Simulation summary

Calculations on Fe2PdCo6 (C2/m) with DFT (PBEsol) yield a mean Co-site bond distance (CN = 12) of 2.499 Å. Calculations on WRu3FeSi5 (P4mm) with DFT (PBEsol) yield a lowest optical-branch frequency at the BZ center (negative for an imaginary mode) of 68.11 cm-1. With r2SCAN meta-GGA, we obtain for Sc3SbIn2F14 (Imm2, orthorhombic) (remark: doubtful) an electron effective mass of 3.97 m₀. Calculations on rubidium potassium arsenide (Rb2KAs) (P63/mmc, hexagonal) (+1% biaxial strain parallel to (0001)) with r2SCAN meta-GGA yield an energy difference ΔE with respect to the unstrained lattice of 0.768 meV per atom and an average in-plane stress (tensile positive) of 0.315 GPa. With r2SCAN+rVV10, we obtain for CS2 (carbon disulfide) (P42/mnm, tetragonal) (+1.5% biaxial strain parallel to (001)) (remark: doubtful) a hole conductivity effective mass (directional harmonic mean) of 1.308 m₀. With DFT (PBEsol), we obtain for M'-yttrium tantalate (P2/c, monoclinic) a lowest optical-branch frequency at the BZ center (negative for an imaginary mode) of 119.7 cm-1, a mean electronic dielectric constant ε∞ of 4.723 and a zero-frequency electronic refractive index (directional average) of 2.173. With HSE06 hybrid DFT, we obtain for SrPbHf2O6 (Imm2) (-0.75% biaxial strain in the (100) plane) a lattice parameter a of 5.816 Å, a lattice parameter b of 8.060 Å, a c lattice constant of 5.770 Å, a D_calc of 9.182 g cm⁻³, a mean NN distance of 2.156 Å and a distance from oxygen to the closest atom in its first coordination shell of 2.054 Å. Calculations on ordered Sc2Cd0.5Zn0.5Cu (R-3m, rhombohedral) (-0.75% biaxial strain parallel to (0001)) with r2SCAN meta-GGA yield an average volume per atom of 18.4 Å3/atom. Calculations on ordered Sb2S0.5Se1.5Te (R3m, rhombohedral) (-2% biaxial strain parallel to (0001)) with rev-vdW-DF2 yield an average volume per atom of 27.8 Å3/atom. Calculations on intermetallic Pd3Co2 (Cmmm, orthorhombic) with AM05 yield a net spin moment of 0.95 μB/atom. Calculations on hafnium tungsten carbide (Hf2W2C3) (C2/m, monoclinic) (with the lattice vectors of Hf2Ta2C3) with r2SCAN meta-GGA yield a density of states N(E) averaged over approximately EF ± 0.2 eV of 0.385 states/eV per atom. Calculations on lithium magnesium fluoride (Li2MgF4) (Cmmm, orthorhombic) with PET-MAD-S 1.6+D3(BJ) (machine-learned potential) yield a B0 of 55 GPa. With r2SCAN meta-GGA, we obtain for C3Ge12Si (R3m, rhombohedral) a D_calc of 5.274 g cm⁻³, a mean NN distance of 2.199 Å, a lattice parameter a of 3.725 Å, a c lattice constant of 73.56 Å and a mean C-site bond distance (CN = 4) of 2.165 Å. Calculations on yttrium manganese aluminum silicide (Y3MnAl3Si2) (P-62m, hexagonal) with PBEsol+SOC yield a density of states N(E) averaged over approximately EF ± 0.2 eV of 0.585 states/eV per atom, a max. atomic spin moment ms of 2.263 Bohr magnetons and a magnitude of the largest atomic orbital magnetic moment of 0.040 Bohr magnetons. With MACE-MPA-0 (machine-learned potential), we obtain for barium zirconium lead oxide (BaZrPbO5) (C2/c, monoclinic) an average volume per atom of 17.4 Å3/atom. With Tersoff (force field), we obtain for CSi5 (R32, rhombohedral) (+0.5% biaxial strain parallel to (0001)) an average volume per atom of 16.0 Å3/atom. Calculations on intermetallic MnAg8Cu2 (C2/m, monoclinic) with HSE06 hybrid DFT yield a calculated E_gap of 0.00 eV. With DFT (PBEsol), we obtain for lead niobium nitride (Pb2NbN3) (C2/c, monoclinic) a calculated minimum direct band gap of 1.386 eV. Calculations on ordered Sn0.4Si0.2Ge0.4 (R3m, rhombohedral) with HSE06 hybrid DFT (remark: doubtful) yield a calculated minimum direct band gap of 0.387 eV. With PET-OMat-S (machine-learned potential), we obtain for cadmium tin magnesium selenide (Cd3SnMgSe5) (R3m, rhombohedral) a C44 of 27.02 GPa, a VRH Poisson's ratio of 0.294, a polycrystalline longitudinal elastic wave velocity vl of 3.902 km/s, a transverse wave speed cT in a polycrystalline solid of 2.107 km/s and a Debye temperature derived from elastic moduli of 242.6 K. With r2SCAN meta-GGA, we obtain for Ba3SiS (Imma) a calculated E_gap of 0.61 eV. Calculations on CsAu (Pm-3m) (at 8 GPa) with rSCAN (remark: doubtful) yield an electron effective mass of 0.18 m₀. Calculations on Ni3Cu2 (R-3m) with HISS yield a net spin moment of 0.49 μB/atom. Calculations on tetragonal calcium titanate (-0.75% strain applied along the [001] axis) with r2SCAN meta-GGA yield an average volume per atom of 11.2 Å3/atom. When unstrained CaTiO3 (I4/mcm) is measured, the volume is 11.76 Å³/atom (298 K, diffraction).